First-principles data

[DD-PBE0 on HSE06 geometries] monoclinic hafnia (space group No. 14), Ni_Hf center, charge +1, spin 1/2, about C1 symmetry, nucleus: Ni with 6 O at 1.84 to 2.06 Å, part of the defect, 1.95 Å from the atom with the most spin (remark: not checked against measurements; a lower, rearranged state exists; the ground state is unsure; the sign means little, as η is near 1): eQV_zz/h for ⁶¹Ni = -14.8 MHz
[r²SCAN] non-crystalline Ga-Zn oxide of metal composition Ga:Zn = 1:5, O atom (bonded to 4 Zn; 2.60 Å from the defect) at interstitial H (charge -1; as H on metal; nearest metals Ga at 1.6 Å, Zn at 2.0 Å, Zn at 2.8 Å, Zn at 2.9 Å and Zn at 3.1 Å) (remark: such values missed their lab check; a learned potential made the glass; usually not the lowest form at this charge; includes a lasting rearrangement of the glass): ¹⁷O quadrupolar coupling constant C_Q = 1.97 MHz, quadrupolar asymmetry = 0.65
[r²SCAN] ruthenium metal (space group No. 194), unsupported nanowire of diameter 0.99 nm with its axis along [0001], made, 24 atoms/cell (remark: this method missed its lab check on elements' work functions; magnetic here, unlike the bulk, perhaps spuriously): work function = 4.34 eV
[transition-state theory on rev-vdW-DF2//r2SCAN+rVV10] Si(001)-(2×1) with H on the surrounding sites and one Ge atom in the nearest non-bonded equivalent top-layer site, reaction SiHCl3(g) → SiHCl2* + Cl* (dissociative adsorption) at the two atoms of one dimer (bare Si and bare Si), surface supercell of 2.36 nm² (remark: r2SCAN+rVV10 missed its lab check on barriers): log10 of the number of barrier crossings per second per free site from the gas at 1 Torr, 400 °C = 1.9, log10 of the number of barrier crossings per second per free site from the gas at 1 Torr, 600 °C = 1.8, log10 of the number of barrier crossings per second per free site from the gas at 1 Torr, 800 °C = 1.8, log10 of the number of barrier crossings per second per free site from the gas at 1 Torr, 1000 °C = 1.8, log10 of the rate constant in s⁻¹ from the adsorbed state at 400 °C = 10.4, log10 of the rate constant in s⁻¹ from the adsorbed state at 600 °C = 10.7
[HSE06 on r2SCAN geometries] a-In–Ga–Zn–O with cation ratio In:Ga:Zn = 1:3:6, Zn atom (bonded to 3 O; 2.79 Å from the defect) at interstitial H (charge +1; as a hydroxyl; nearest metals Ga at 2.4 Å, Zn at 2.6 Å, Zn at 2.7 Å, Zn at 2.8 Å and Ga at 3.2 Å) (remark: such values missed their lab check; a learned potential made the glass): ⁶⁷Zn NQCC (C_Q) = 53.7 MHz
[rev-vdW-DF2] RuCl3 adsorbed on Ru/Si-terminated CsCl-type RuSi(110) (remark: this method missed its lab check): adsorption energy E_ads (negative = bound) = -4.37 eV, formation energy w.r.t. Ru(s) + HCl(g) + H₂(g) = -1.65 eV
[HSE06 on r2SCAN geometries] amorphous In-Ga-Zn oxide (In:Ga:Zn = 2:1:1), O atom (bonded to 3 In; 3.23 Å from the defect) at interstitial H (charge -1; as a hydroxyl; nearest metals Zn at 2.4 Å, Ga at 2.9 Å, In at 2.9 Å, In at 2.9 Å and In at 3.0 Å) (remark: such values missed their lab check; a learned potential made the glass; it may ionize in a larger cell; metals trap two of the electrons, and in HSE06 such forms are almost never as stable as charge +1; the sign means little, as η is near 1): ¹⁷O quadrupolar coupling constant C_Q = 4.71 MHz
[LAK on r2SCAN geometries] a-In–Ga–Zn–O with cation ratio In:Ga:Zn = 4:2:3, In atom (bonded to 6 O at 2.05 to 2.48 Å), pristine structure from quench run 6 (remark: such values missed their lab check, which had only other elements; a learned potential made the glass): ¹¹⁵In C_Q = -258 MHz
[GGA-PBEsol] alpha′-Ag₃In: a = 4.139 angstrom [experiment: a = 4.144 Å (diffraction)]
[r²SCAN] a-In–Ga–Zn–O with cation ratio In:Ga:Zn = 1:1:2, O atom (bonded to 1 In, 1 Ga and 2 Zn; 3.93 Å from the defect) at interstitial H (charge +1; as a hydroxyl; nearest metals Zn at 2.5 Å, Zn at 2.6 Å, Zn at 2.6 Å, Zn at 2.9 Å and Zn at 3.0 Å) (remark: not checked against measurements; a learned potential made the glass; includes a lasting rearrangement of the glass; without the cell's charged background, about 0.2 eV higher per unit of positive charge; with the core hole its sign may differ): ΔEB(O 1s, initial state) with respect to the pristine-film O average = 0.49 eV, O 1s binding energy shift without final-state effects, relative to the same atom in the absence of the defect = 0.14 eV
[ωB97M-V//ωB97X-D3(BJ)] the gas-phase dissociation CoOBr2 → CoBr2 + O (remark: not checked against measurements; unsure, as CCSD(T) disagrees): BDE at 0 K = 1.37 eV
[RPBE] Si solute at the Σ5(310)[001] STGB in fcc Ir, solute concentration at the boundary of 1 atom/0.94 nm² (remark: the same calculation in r2SCAN missed its lab check): impurity segregation energy from substitutional solution in bulk iridium, energetically most favourable site (negative if bound) = -0.89 eV
[r2SCAN ΔSCF on r2SCAN+rVV10 geometries] clean (110) surface of RuAl, F atom (bonded to Mo, and to Ru of the surface) of intact adsorbed MoF6, areal coverage of 1.00 per square nanometer (remark: not checked against measurements; partly dissociated, with a bond stretched by over 18%; at best metastable, as a reacted form is lower): F 1s binding energy shift relative to F bonded to Mo in gas-phase MoF₆ (work function of the adsorbate-free surface added) = -4.11 eV, F 1s BE shift, initial-state part (adsorbate-free surface WF added, reference: F bonded to Mo in gas-phase MoF₆) = -1.27 eV, final-state effect on the F 1s core-electron binding energy shift from F bonded to Mo in gaseous MoF₆, with energy scales aligned by adding the adsorbate-free surface's work function = -2.84 eV
[CCSD(T)//PBE0-D3(BJ)] the gas-phase reaction MoCl4(NCMe)2 + H2 → MoHCl3(NCMe)2 + HCl, NCMe: acetonitrile (remark: not checked against measurements): ΔH(298 K) of reaction = 92.3 kJ/mol
[r2SCAN+rVV10] α-PbO₂-type TiO₂ supercell (8 formula units) containing 2 B on the Ti sublattice and 1 oxygen vacancy, lowest-energy configuration found, zero stress (remark: this method missed its lab check; the rutile cell is probably only metastable; the α-PbO2-type cell is probably only metastable; the α-PbO2-type cell is partly reconstructed; these methods wrongly put other TiO2 phases below rutile; the α-PbO2-type cell's phonons weren't tested): energy relative to rutile = -54.2 meV per formula unit
[detailed balance with unit sticking on rev-vdW-DF2] CH2CHCCH adsorbed on Si-terminated hexagonal MoSi2(10-11) (remark: this method missed its lab check on binding energies): log10 k_des(200 °C) in s⁻¹ = -17.4, log10 k_des(300 °C) in s⁻¹ = -10.8, log10 k_des(400 °C) in s⁻¹ = -6.3
[r2SCAN+rVV10//rev-vdW-DF2] reaction Al(N(CH3)2)(iPr-amd)* → Al(iPr-amd)* + N(CH3)2* on Al/Co-terminated CoAl(110), iPr-amd: N,N'-diisopropylacetamidinate (remark: the same calculation in rev-vdW-DF2 missed its lab check; the slab's lower magnetic state isn't used): activation energy from the adsorbed reactant = 0.60 eV
[ωB97M-V/SMD//B3LYP-D4] the aqueous cleavage of the Si-O bond of Si(OSiH3)2(CH3)-OSiH3 (a cluster model of a low-k organosilicate) by OH⁻, 3 further explicit waters, etchant at 1 mol/L, associative path (remark: this method missed its lab check): Gibbs free energy of association of the separated reactants into the reactant complex at 25 °C = 41.9 kJ/mol, first transition-state free energy referenced to the reactants at infinite separation (silicon–oxygen bond formation, 25 °C) = 55.7 kJ/mol, free energy of the adduct intermediate relative to the isolated reactants at 25 °C = 23.5 kJ/mol, Gibbs free energy change ΔG on going from the separated reactants to the second TS (Si–O scission) at 25 °C = 38.1 kJ/mol, ΔG(separated reactants → product complex) at 25 °C = -3.4 kJ/mol
[GGA-PBEsol] C replacing O in amorphous Al₂O₃ between molybdenum (110) electrodes, outermost electrode layer at interface 1, site coordinated by 1 Al + 3 Mo, 8.9×10¹³ cm⁻² (remark: one site in one model; the defect moves or rebonds away from this site): net atomic charge of C from Bader analysis = -1.34 e
[LAK on r2SCAN geometries] amorphous In-Ga oxide (In:Ga = 2:1), O atom (bonded to 1 In and 2 Ga at 1.87 to 2.24 Å), defect-free, quenched sample 1 (remark: such values missed their lab check; a learned potential made the glass): ¹⁷O quadrupolar coupling constant C_Q = 2.45 MHz
[optB88-vdW//rev-vdW-DF2] decomposition CH₃CH₂C* → CH₃CHC* + H* over Si-terminated IrSi(011), indexed with b < a < c (remark: not checked against measurements): ΔrE for separately adsorbed species = 0.00 eV
[HSE] N substitutional at the Se site of freestanding single-layer 2H-MoSe₂ (remark: such sites, shapes and spins missed their lab check): M_tot (spin only, q = +1) = 0.0 μB, separation between the N atom and its closest neighbour, Mo, for q = +1 = 1.96 angstrom, net Bader charge of N in the +1 charge state = -1.15 e, M_tot (spin only, q = 0) = 1 μB, separation between the N atom and its closest neighbour, Mo, for q = 0 = 1.98 angstrom, net Bader charge of N in the 0 charge state = -1.15 e
[r2SCAN + Landauer transport] Cu(001)/Ir(001) interface between fcc Cu and fcc Ir, listed from the bottom up, coherent, strained by up to 3.8%, close-packed rows parallel (remark: this method missed its lab check; an idealized interface): Sharvin-corrected specific resistance = 0.635 fΩ m², mean electron reflectivity seen from the lower Cu = 30.6 %, mean electron reflection probability for incidence from the upper Ir = 65.5 %, ballistic Landauer conductance per unit area = 0.7570 ×10¹⁵ S/m²
[harmonic transition-state theory on r2SCAN+rVV10//rev-vdW-DF2] reaction Sc(Cp)* → Sc* + (Cp)* on Sc/Si-terminated ScSi(010) (axes c < a < b) (remark: the same calculation in rev-vdW-DF2 missed its lab check on barriers; the program warned about an electronic state; DFT didn't follow the whole path): 200 °C forward rate constant, log10(k/s⁻¹) = -2.5, 300 °C forward rate constant, log10(k/s⁻¹) = 0.2, 400 °C forward rate constant, log10(k/s⁻¹) = 2.1, common logarithm of the rate constant of the back reaction in s⁻¹ per site, at 300 °C and unit coverages = 8.9